Computed values

Calculations on HfCuGa2 [Cmcm, no. 63] with r²SCAN yield a lattice parameter a of 3.977 angstrom, a b lattice parameter of 9.897 angstrom, a cell length c of 6.358 angstrom, a crystal density of 10.12 g/cm^3, an average distance from each atom to its closest neighbor of 2.583 angstrom and a shortest Ga nearest-neighbour distance of 2.507 angstrom.
Calculations on rhombohedral BaBiO3 with HSE yield a lattice parameter a of 6.176 angstrom, a cell length c of 14.93 angstrom, a crystal density of 7.964 g/cm^3 and an average distance from each atom to its closest neighbor of 2.250 angstrom. When it is measured, a = 6.179, c = 15.039 Å (diffraction). When BaBiO3 (orthorhombic) is measured, the density is 7.88 g/cm³.
With rev-vdW-DF2, we obtain for GaAs5 [Cc, no. 9] (4 GPa) a lattice parameter a of 8.845 angstrom, a b lattice parameter of 10.84 angstrom, a cell length c of 5.390 angstrom, a crystal density of 6.132 g/cm^3, an average distance from each atom to its closest neighbor of 2.495 angstrom and a shortest Ga nearest-neighbour distance of 2.555 angstrom.
Calculations on C2H3P [Cmc21, no. 36] (1.5 GPa) with HSE06+D3 yield a lattice parameter a of 6.007 angstrom, a b lattice parameter of 5.304 angstrom, a cell length c of 9.016 angstrom, a crystal density of 1.342 g/cm^3, an average distance from each atom to its closest neighbor of 1.225 angstrom and a shortest P nearest-neighbour distance of 1.537 angstrom.
Calculations on monoclinic Ga2Se3 with HSE yield a lattice parameter a of 6.736 angstrom, a b lattice parameter of 11.85 angstrom, a cell length c of 6.699 angstrom, a crystal density of 4.931 g/cm^3, an average distance from each atom to its closest neighbor of 2.385 angstrom and a β (conventional cell) of 108.6 °. In experiments on Ga2Se3 (Cc), a = 6.661, b = 11.652, c = 6.649 Å (X-ray powder diffraction, on the paper's own axes).
Calculations on Cu2InBS4 [I-4, no. 82] with r²SCAN yield a lattice parameter a of 5.220 angstrom, a cell length c of 10.25 angstrom, a crystal density of 4.529 g/cm^3 and an average distance from each atom to its closest neighbor of 2.106 angstrom.
With GGA-PBEsol, we obtain for Mg3PdGa2Al3 [P-62m, no. 189] a lattice parameter a of 6.858 angstrom, a cell length c of 3.901 angstrom, a crystal density of 4.178 g/cm^3 and an average distance from each atom to its closest neighbor of 2.646 angstrom.
Calculations on A15 V3Pt [Pm-3n, no. 223] with r²SCAN yield a lattice parameter a of 4.788 angstrom, a crystal density of 10.53 g/cm^3, an average distance from each atom to its closest neighbor of 2.465 angstrom, a shortest Pt nearest-neighbour distance of 2.677 angstrom and a distance from Pt to its farthest first-shell neighbor of 2.677 angstrom. Measurements on it find a = 4.808 Å (cubic).
Calculations on Sr2CaNbO6 [C2/m] with r²SCAN yield a lattice parameter a of 10.12 angstrom, a b lattice parameter of 5.868 angstrom, a cell length c of 5.918 angstrom, a crystal density of 4.645 g/cm^3, an average distance from each atom to its closest neighbor of 2.117 angstrom and a β (conventional cell) of 124.7 °.
With HSE06+D3, we obtain for C14H8Se2 [P21/c, no. 14] (6 GPa) (remark: doubtful: two programs disagree under rVV10) a lattice parameter a of 11.41 angstrom. In the lab, C14H8Se2 (P21/c) shows a = 12.037, b = 6.025, c = 8.42 Å (on the paper's own axes).
Calculations on CoPd4Ni2Cu [P4mm] with GGA-PBEsol yield a lattice parameter a of 2.671 angstrom, a cell length c of 14.28 angstrom, a crystal density of 10.84 g/cm^3 and an average distance from each atom to its closest neighbor of 2.589 angstrom.
Calculations on Pt5PdSe12 [C2/m, no. 12] with r2SCAN+D3(BJ) yield a lattice parameter a of 6.418 angstrom, a b lattice parameter of 11.12 angstrom, a cell length c of 11.15 angstrom, a crystal density of 8.629 g/cm^3, an average distance from each atom to its closest neighbor of 2.509 angstrom and a β (conventional cell) of 101.0 °.
With r²SCAN, we obtain for Fe6BSi2 [P-62m, no. 189] (+1.5% equibiaxial strain in (0001)) a lattice parameter a of 6.246 angstrom, a cell length c of 2.887 angstrom, a crystal density of 6.844 g/cm^3, an average distance from each atom to its closest neighbor of 2.265 angstrom, a shortest Fe nearest-neighbour distance of 2.095 angstrom and a distance from Fe to its farthest first-shell neighbor of 2.887 angstrom.
With r²SCAN, we obtain for Ti2TaC [P63/mmc, no. 194] (15 GPa) a lattice parameter a of 2.930 angstrom, a cell length c of 14.27 angstrom, a crystal density of 9.039 g/cm^3, an average distance from each atom to its closest neighbor of 2.282 angstrom, a shortest Ti nearest-neighbour distance of 2.071 angstrom and a distance from Ti to its farthest first-shell neighbor of 2.071 angstrom.
With r2SCAN+D3(BJ), we obtain for Ta3ReS6Se2 [Imm2, no. 44] (-3% equibiaxial strain in (010)) a lattice parameter a of 3.194 angstrom, a b lattice parameter of 25.39 angstrom, a cell length c of 5.529 angstrom, a crystal density of 7.992 g/cm^3, an average distance from each atom to its closest neighbor of 2.430 angstrom and a shortest Ta nearest-neighbour distance of 2.418 angstrom.
With r²SCAN, we obtain for MnNbO3 [R-3c] (spins ferromagnetic) a lattice parameter a of 5.363 angstrom, a cell length c of 14.01 angstrom, a crystal density of 5.593 g/cm^3 and an average distance from each atom to its closest neighbor of 2.039 angstrom.
With r²SCAN, we obtain for Ga4Al4P5As3 [Pmm2] (at 4 GPa) a lattice parameter a of 3.865 angstrom, a b lattice parameter of 7.731 angstrom, a cell length c of 10.90 angstrom, a crystal density of 3.909 g/cm^3, an average distance from each atom to its closest neighbor of 2.351 angstrom and a shortest As nearest-neighbour distance of 2.398 angstrom.
With r²SCAN, we obtain for PbNb6S16 [Amm2, no. 38] (2 GPa) a lattice parameter a of 4.674 angstrom, a b lattice parameter of 12.66 angstrom, a cell length c of 17.19 angstrom, a crystal density of 4.171 g/cm^3, an average distance from each atom to its closest neighbor of 2.382 angstrom and a shortest Pb nearest-neighbour distance of 2.959 angstrom.
With HSE, we obtain for FrCsAu6Se4 [C2/m, no. 12] (+1.6% equibiaxial strain in (010)) a lattice parameter a of 16.42 angstrom, a b lattice parameter of 6.334 angstrom, a cell length c of 11.73 angstrom, a crystal density of 7.244 g/cm^3, an average distance from each atom to its closest neighbor of 2.690 angstrom and a shortest Se nearest-neighbour distance of 2.439 angstrom.
With r2SCAN+rVV10, we obtain for ludlockite PbFe4As10O22 (+1% equibiaxial strain in (001)) (remark: not the ground state) a lattice parameter a of 9.901 angstrom, a b lattice parameter of 10.45 angstrom, a cell length c of 11.80 angstrom, a crystal density of 4.639 g/cm^3, an average distance from each atom to its closest neighbor of 1.819 angstrom and a shortest Pb nearest-neighbour distance of 2.514 angstrom. When PbFe4As10O22 (P-1) is measured, a = 10.41, b = 11.95, c = 9.86 Å (X-ray diffraction, on the paper's own axes). When unstrained PbFe4As10O22 (ludlockite, P-1) is measured, the density is 4.4 g/cm³ (measured specific gravity).
Calculations on O [P41212, no. 92] (2 GPa) with rVV10 (remark: doubtful) yield a lattice parameter a of 3.683 angstrom, an average distance from each atom to its closest neighbor of 1.227 angstrom, a shortest O nearest-neighbour distance of 1.227 angstrom, a distance from O to its farthest first-shell neighbor of 1.227 angstrom and a volume strain ε_V of -18.70 %.
Calculations on ordered Cd0.25Hg0.25Zn0.5S [I-42m, no. 121] with r²SCAN yield a lattice parameter a of 5.601 angstrom, a cell length c of 11.47 angstrom, a crystal density of 5.279 g/cm^3 and an average distance from each atom to its closest neighbor of 2.401 angstrom.
With GGA-PBEsol, we obtain for MnCoNi2 [Pmmm] (-0.75% biaxial strain in the (001) plane) a lattice parameter a of 2.444 angstrom, a b lattice parameter of 3.477 angstrom, a cell length c of 4.964 angstrom, a crystal density of 9.105 g/cm^3, an average distance from each atom to its closest neighbor of 2.436 angstrom and a shortest Ni nearest-neighbour distance of 2.428 angstrom.
With GGA-PBEsol, we obtain for Pt2Te3 [R-3m, no. 166] a lattice parameter a of 4.011 angstrom, a cell length c of 50.45 angstrom, a crystal density of 10.96 g/cm^3 and an average distance from each atom to its closest neighbor of 2.654 angstrom. Experimentally, Pt2Te3 (R-3m) has a = 4.003, c = 50.89 Å (diffraction).